Simulation summary

- LiCuAg6O4 in I222: GGA-PBE (remark: doubtful: the gap is so narrow that the bands may be crossed or inverted) calculated electronic band gap 0.0 eV
- TaNb in Cmmm, No. 65, (0 1 0) slab, 9.3 Å thin film: GGA-PBEsol calculated electronic band gap 0.0 eV
- In$_3$AlGa$_2$P$_5$As in P1, No. 1: WC calculated electronic band gap 0.6 eV
- GaAlO$_3$ in R$\bar{3}$, No. 148: GGA-PBE calculated electronic band gap 4.1 eV [measured: GaAlO3 (alloy, R-3c): band gap 6.45 eV (film, XPS energy-loss onset)]